Computed values

At the DFT (r2SCAN) level, Nb3In (space group Cmmm) shows a ΔEf of -0.01 eV/atom. According to WC, Rb2MgH4 (space group I4/mmm) has a ΔEf of -0.38 eV/atom. According to OFR2, AlB4N5 (space group Imm2) has a ΔEf of -1.19 eV/atom. At the DFT (PBEsol) level, Sc3CuRh2Ga3 (space group P-62m) shows a ΔEf of -0.76 eV/atom. At the hybrid DFT (HSE06) level, Sn2GePb9 (space group P3m1) shows a ΔEf of 0.26 eV/atom. According to MACE-MPA-0 (machine-learned potential), Rb2Ag2TiSe4 (space group C222) has a ΔEf of -0.93 eV/atom. At the DFT (PBEsol) level, Cs2NaInBr4 (space group P2/m) shows a ΔEf of -1.51 eV/atom. According to DFT (PBEsol), AuInSn (space group Pmn2_1) has a ΔEf of -0.15 eV/atom. At the DFT (r2SCAN) level, AlB3As4 (space group Cm) shows a ΔEf of -0.06 eV/atom. According to hybrid DFT (HSE06), Sn3AuN (space group Pm-3m) has a ΔEf of 0.63 eV/atom. According to DFT (PBEsol), Rh8PdPt (space group P4/m) has a ΔEf of 0.02 eV/atom. At the OFR2 level, Y3Al (space group Pm-3m) shows a ΔEf of -0.19 eV/atom. At the hybrid DFT (HSE06) level, LaHf2Hg3In6 (space group C2/m) shows a ΔEf of -0.27 eV/atom. At the DFT (PBEsol) level, Pb3GeO4 (space group I4mm) (remark: doubtful: it relaxed to a cell whose proportions differ from the given one's by over 8%) shows a ΔEf of -1.12 eV/atom. At the hybrid DFT (HSE06) level, ZrVAg (space group P4/nmm) (remark: doubtful: it includes the strain energy of another functional's geometry) shows a ΔEf of 0.01 eV/atom. At the PET-OMat-S+D3(BJ) (machine-learned potential) level, CuZnInSe3 (space group Cm) shows a ΔEf of -0.46 eV/atom. According to optB86b-vdW, ZrPtS3Se (space group Cm) (remark: doubtful: it includes the strain energy of another functional's geometry) has a ΔEf of -0.97 eV/atom. According to DFT (PBEsol), Al4As3Sb (space group P3m1) has a ΔEf of -0.32 eV/atom. At the optB88-vdW level, In5AlP6 (space group P3m1) (remark: doubtful: it includes the strain energy of another functional's geometry) shows a ΔEf of -0.27 eV/atom. According to DFT (r2SCAN), Mo2AlRh (space group P4/mmm) has a ΔEf of -0.27 eV/atom. According to MACE-MPA-0 (machine-learned potential), Sc3As2Bi (space group P-3m1) has a ΔEf of -1.13 eV/atom. According to SevenNet-0 (machine-learned potential), Heusler VNi2Al has a ΔEf of -0.40 eV/atom. At the hybrid DFT (HSE06) level, Ba3Sr (space group I4/mmm) shows a ΔEf of 0.01 eV/atom. At the OFR2 level, InYAl (space group P63/mmc) shows a ΔEf of -0.51 eV/atom. At the vdW-DF2 level, TiS (space group P-6m2) shows a ΔEf of -1.44 eV/atom. Experimentally, TiS (P63/mmc) has a formation enthalpy of -269.8 kJ/mol (thermochemical tables of Kubaschewski et al.). At the hybrid DFT (HSE06) level, IrZn2 (space group P-62m) shows a ΔEf of -0.20 eV/atom. According to rSCAN, Pt2CuAl3 (space group P-3m1) has a ΔEf of -0.81 eV/atom. According to DFT (r2SCAN), Sc2TiNbGe2 (space group P-4m2) has a ΔEf of -0.78 eV/atom. According to MS2, Cs2CaI4 (space group I4/mmm) (remark: doubtful: it includes the strain energy of another functional's geometry) has a ΔEf of -1.81 eV/atom. At the hybrid DFT (HSE06) level, cubic antiperovskite K3OI shows a ΔEf of -1.30 eV/atom. At the hybrid DFT (HSE06) level, ZnAl3 (space group P-6m2) shows a ΔEf of 0.06 eV/atom. According to SevenNet-0 (machine-learned potential), Mn3Pb (space group Cmcm) has a ΔEf of 0.43 eV/atom.